Formula & Symmetry & experimental value & Theory & V/N [Å³ per atom] \\
\hline
SnScSbS5 & C2/m & - & r²SCAN+rVV10 & 23.5 \\
ScCo2Sn & I4/mmm & ScCo2Sn (Fm-3m): volume 14.81 Å³/atom (diffraction) & DFT (r2SCAN) & 14.8 \\
LaCu3O5C & P3m1 & - & r²SCAN+rVV10 & 14.9 \\
Sc5S6 & P-31c & - & r²SCAN+rVV10 & 19.4 \\